Simulation summary

With LDA, we obtain for TiPtSi (#216) (+2% biaxial strain parallel to (110)) an average volume per atom of 16.6 Å3/atom.
With PBEsol+SOC, we obtain for β-Ti3Au (Pm-3n) an average volume per atom of 16.0 Å3/atom. When Ti3Au (Pm-3n) is measured, the volume is 16.54 Å³/atom (diffraction).
With PET-OMAD-S (machine-learned potential), we obtain for B2PAs (I-42d) (+0.8% biaxial strain in the (100) plane) an average volume per atom of 12.7 Å3/atom.
Calculations on Mo2NbRu2Cu (P4mm) with PET-OMat-S (machine-learned potential) (remark: without LO-TO splitting) yield a highest optical phonon frequency at Γ of 219 cm-1.